Simulation summary

CHGNet 0.3.0 (machine-learned potential) run on CrTiSi3C5 [P3m1], -0.5% biaxial strain in the (0001) plane finished: lowest optical phonon at the zone centre (negative if imaginary) = 76.43 cm⁻¹
r2SCAN run on rhombohedral Ba2IrCu [R3m], -1.5% isotropic strain within the (0001) plane (remark: without LO-TO splitting) finished: top optical phonon = 203 cm⁻¹
SCAN run on LiTaRuPb [F-43m] finished: theoretical smallest direct gap = 1.659 eV
GW (G₀W₀@HSE06) run on monoclinic SnGe3S4 [Pm], +1.2% isotropic strain within the (001) plane finished: theoretical band gap = 1.76 eV [measured: Ge0.75Sn0.25S (Pnma): band gap 1.4 eV (nanostructure, diffuse reflectance)]